LAK run on NbO₂ (I4₁/a, No. 88), -1.6% uniaxial strain along [001] finished: calculated smallest direct gap = 1.054 eV
LDA run on C₂SiTi (P6₃mc, No. 186), +3% biaxial strain in the (0001) plane, other dimensions held finished: calculated smallest direct gap = 1.052 eV
HSE run on Na3H6TaO7 (R3), +2.4% biaxial strain in the (0001) plane finished: calculated smallest direct gap = 6.082 eV
GGA-PBE run on MoSeTe, two-dimensional crystal (remark: doubtful: the gap is so narrow that the bands may be crossed or inverted) finished: calculated smallest direct gap = 0.262 eV
PBE0 run on InBN2 (P3m1) finished: calculated smallest direct gap = 2.647 eV
HSE06@PBE run on ordered Sn₀.₁Si₀.₄Ge₀.₅ (I-4, No. 82), +0.8% uniaxial strain along [001] finished: calculated smallest direct gap = 1.711 eV
r²SCAN run on cubic SrTiO3 (Pm-3m) finished: calculated smallest direct gap = 2.596 eV; vs measured: smallest direct gap 3.85 eV (spectroscopic ellipsometry at room temperature)
LAK run on B₃Ga₂N₆Sc (P3m1, No. 156) finished: calculated smallest direct gap = 2.966 eV
GW (G0W0@PBE) run on MgPbSeTe (P3m1, No. 156), at 1.5 GPa finished: calculated smallest direct gap = 1.744 eV
GGA-PBE run on spinel N₄Sn₃ finished: calculated smallest direct gap = 0.612 eV; vs measured: band gap 1.6 eV (γ, spinel, direct, approximate)
GW (G0W0@PBE) run on rock-salt AgCl (Fm-3m), +1.6% uniaxial strain along [001] finished: calculated smallest direct gap = 4.476 eV; vs measured: unstrained AgCl (Fm-3m): smallest direct gap 5.15 eV
HSE06@PBE run on MgGeO2 (Amm2), at 10 GPa finished: calculated smallest direct gap = 1.979 eV
GGA-PBEsol run on β-O₃Te, +1.12% shear strain between [0001] and [11-20] finished: calculated smallest direct gap = 1.392 eV
HSE06@PBE run on K2GeBr6 (P21/c) finished: calculated smallest direct gap = 2.007 eV
PBE0@PBE run on Ga₃InSSe₃ (P3m1, No. 156), +1.5% biaxial strain in the (0001) plane finished: calculated smallest direct gap = 1.668 eV
PBE0@PBE run on GeO₂Zn (P4mm, No. 99) finished: calculated smallest direct gap = 3.350 eV